DFT results

## tin selenide (SnSe2), sheet, +1.5% in-plane biaxial strain
DFT-HSE06 results
calculated band-gap energy: 1.6 eV

## ScInTe2H2 [Pmm2], on the lattice of ScGaTe2H2
DFT-PBEsol results
calculated band-gap energy: 0.0 eV

## wurtzite BeO
TPSS results
calculated band-gap energy: 7.8 eV
experimental value: band gap = 10.6 eV (wurtzite)

## Pb3SeTe2 [P-3m1], at 3 GPa
DFT-PBE results
calculated band-gap energy: 0.5 eV